Simulation summary

FeYAsS (P4/nmm, tetragonal)
functional: GGA-PBE
energy of formation: -0.91 eV per atom

Ta2O5 (tantalum oxide) (Cmmm, orthorhombic), ε_[100] = +1.5%, uniaxial
functional: GGA-PBE
volume: 14.2 Å³ per atom
experiment: unstrained Ta2O5 (Pmmm): volume = 12.73 Å³/atom (diffraction)

zincblende AgCl
functional: GGA-PBEsol
energy relative to the Cmcm structure: 95.86 meV/atom

Ru3IrO8 (ruthenium iridium oxide) (Cmmm, orthorhombic), +1% isotropic strain within the (010) plane
functional: GGA-PBEsol
density of states within about 0.4 eV of the Fermi level: 0.566 states/eV per atom